DFT results

At the DFT (r2SCAN) level, La substituting for Ba (12-fold site) in Ba8Sr6Ir (R-3) (1 in 16) shows a density of states within about 0.4 eV of the Fermi level of 1.313 states/eV per atom.
Experimentally, LaCuS2 (P21/c) has a volume of 20.86 Å³/atom (diffraction). At the r2SCAN+rVV10 level, LaCuS$_2$ (P3m1) shows a volume of 22.4 Å³ per atom.